DFT results

* Mg3ZnO4 in Pmm2, -1.5% biaxial strain in the (001) plane: PET-OMat-S (machine-learned potential) average κ_L at 300 K 25.05 W m⁻¹ K⁻¹, orientation-averaged phonon thermal conductivity at 300 K for isotopically pure material 25.88 W m⁻¹ K⁻¹
* tetragonal Ni₂B in I4/mcm, no. 140: PET-MAD-S 1.6 (machine-learned potential) (remark: without LO-TO splitting) highest optical phonon frequency at Γ 482 cm-1
* rhombohedral TiSiC₂ in R3m, no. 160, +1% biaxial strain in the (0001) plane: HISS average volume per atom 11.6 Å3/atom
* monoclinic CsTl₂TaO₄ in Cm, no. 8: HSE06 (remark: without LO-TO splitting) highest optical phonon frequency at Γ 863 cm-1
* orthorhombic Co₃Al₂Ge₂ in Immm, no. 71, -1% biaxial strain in the (100) plane: r²SCAN distance from Al to its farthest first-shell neighbor 2.962 Å, strain component in the direction normal to (100) 0.730 %
* tetragonal Mg₂SeTe in P4/mmm, no. 123, +3.38% shear strain between [100] and [001]: r²SCAN lowest Γ-point phonon frequency excluding acoustic modes (imaginary reported as negative) 27.30 cm-1
* orthorhombic Cs₂ThBr₂Cl₃I in Fmm2, no. 42: r2SCAN+D3(BJ) hole eff. mass (directional harmonic avg.) 1.002 mₑ, maximum zone-centre vibrational frequency of the computational cell 282.6 cm-1
* monoclinic Sc₂CuAgSn₂S₆ in Cm, no. 8, -1% uniaxial strain along [100]: CAM-B3LYP calculated minimum direct energy gap 4.603 eV
* tetragonal BeOsSn in I4mm, no. 107: PET-OMat-S (machine-learned potential) polycrystalline shear modulus in the Voigt-Reuss-Hill approximation 92.42 GPa, Young's modulus (Voigt–Reuss–Hill average) 228.0 GPa, stiffness matrix element C11 303.2 GPa, stiffness matrix element C12 99.04 GPa, stiffness matrix element C13 61.07 GPa, stiffness matrix element C33 247.9 GPa
* cubic LiYAuIn in F-43m, no. 216: vdW-DF (remark: without LO-TO splitting) highest optical phonon frequency at Γ 267 cm-1
* rhombohedral LaFeCo₂ in R-3m, no. 166: HSE06 (remark: without LO-TO splitting) highest optical phonon frequency at Γ 235 cm-1
* B3 ZnO, -1.2% uniaxial strain along [001]: HSE06 lowest Γ-point phonon frequency excluding acoustic modes (imaginary reported as negative) 383.4 cm-1
* 1T-SnSe2 in P-3m1: HSE06+D3 calculated VBM–CBM gap 1.45 eV; vs experiment: band gap 1.0 eV
* tetragonal AlPt in P4/mmm, no. 123: HSE06 lowest Γ-point phonon frequency excluding acoustic modes (imaginary reported as negative) 211.9 cm-1
* trigonal HgZn₇S₆Se₂ in P3m1, no. 156: PET-OMAD-S (machine-learned potential) stiffness matrix element C44 25.06 GPa, Poisson's ratio from the Hill-averaged bulk and shear moduli 0.317, longitudinal wave velocity of the polycrystalline aggregate 4.633 km s⁻¹, shear sound speed (polycrystalline) 2.399 km s⁻¹, Debye temperature from elastic constants 291.2 K
* ZrRhPdAu in Pmmm, +1.6% uniaxial strain along [010]: r²SCAN (remark: without LO-TO splitting) highest optical phonon frequency at Γ 193 cm-1
* tetragonal HfSc₃Pd₂Au₆ in I4mm, no. 107: r²SCAN E_form -0.85 eV atom⁻¹
* orthorhombic GaBiO₄ in Cmmm, no. 65, +6.75% shear strain between [100] and [001]: MACE-MPA-0 (machine-learned potential) strain energy 8.159 meV per atom, shear component of the stress tensor 3.120 GPa
* rhombohedral Rb₂ZrCl₆ in R-3, no. 148: rVV10 average volume per atom 28.4 Å3/atom; vs experiment: Rb2ZrCl6 (Fm-3m): volume 29.29 Å³/atom (diffraction)
* K3TeF in Pm-3m: r²SCAN density 3.017 g/cm3, mean nearest-neighbour (NN) spacing 2.846 Å, unit-cell parameter a 5.256 Å, K-site bond length averaged over the 2 nearest neighbours 2.628 Å; vs experiment: a = 5.255 Å (powder X-ray diffraction)
* orthorhombic VTaP₂ in Imm2, no. 44: r2SCAN+D3(BJ)-ATM E_form -0.96 eV atom⁻¹
* triclinic Zr₂TaNb₅O₁₂ in P1, no. 1: GGA-PBEsol (remark: without LO-TO splitting) highest optical phonon frequency at Γ 763 cm-1
* tetragonal ScZr₂ZnN in P4/mmm, no. 123: LDA N(E) within ~0.2 eV of E_F 0.453 states/eV per atom, polycrystalline shear modulus in the Voigt-Reuss-Hill approximation 92.28 GPa, Young's modulus (Voigt–Reuss–Hill average) 229.5 GPa, stiffness matrix element C11 325.0 GPa, stiffness matrix element C12 81.35 GPa, stiffness matrix element C13 65.17 GPa
* tetragonal CaMgGa₃ in I-4m2, no. 119: GGA-PBEsol basal-plane ρλ 16.46 10⁻¹⁶ Ω m², out-of-plane (c-axis) ρλ product 29.55 10⁻¹⁶ Ω m², Poisson's ratio from the Hill-averaged bulk and shear moduli 0.213, longitudinal wave velocity of the polycrystalline aggregate 4.840 km s⁻¹, shear sound speed (polycrystalline) 2.921 km s⁻¹, Debye temperature from elastic constants 352.3 K
* rhombohedral Hf₂PtNiGe₂ in R3m, no. 160: GW (G0W0@r2SCAN) calculated minimum direct energy gap 1.685 eV
* tetragonal Mg₃BeN₂O in P4/mmm, no. 123: MACE-MPA-0+D3(BJ) (machine-learned potential) polycrystalline shear modulus in the Voigt-Reuss-Hill approximation 97.15 GPa, Young's modulus (Voigt–Reuss–Hill average) 242.4 GPa, stiffness matrix element C11 330.1 GPa, stiffness matrix element C12 45.44 GPa, stiffness matrix element C13 71.88 GPa, stiffness matrix element C33 415.8 GPa
* tetragonal MgAl₂Se₄ in I-4, no. 82: r²SCAN (remark: doubtful) hole eff. mass (directional harmonic avg.) 1.239 mₑ
* triclinic P₈Se₃S in P1, no. 1: r2SCAN+D4+SOC (remark: doubtful: it includes the strain energy of another functional's geometry) E_form -0.01 eV atom⁻¹
* Mg2ScWO6 in R3: PET-OMAD-S (machine-learned potential) polycrystalline shear modulus in the Voigt-Reuss-Hill approximation 80.60 GPa, Young's modulus (Voigt–Reuss–Hill average) 207.9 GPa, stiffness matrix element C11 280.3 GPa, stiffness matrix element C12 126.3 GPa, stiffness matrix element C13 109.8 GPa, stiffness matrix element C33 240.6 GPa
* trigonal In₃GaP₄ in P3m1, no. 156: HISS+SOC average volume per atom 23.9 Å3/atom
* trigonal Ca₃Cd₂ in P-3m1, no. 164: PET-MAD-S 1.6 (machine-learned potential) polycrystalline shear modulus in the Voigt-Reuss-Hill approximation 16.38 GPa, Young's modulus (Voigt–Reuss–Hill average) 40.99 GPa, stiffness matrix element C11 46.91 GPa, stiffness matrix element C12 18.84 GPa, stiffness matrix element C13 15.12 GPa, stiffness matrix element C33 55.46 GPa
* rhombohedral KYIn₂Br₆ in R3, no. 146: r²SCAN (remark: doubtful) hole eff. mass (directional harmonic avg.) 2.012 mₑ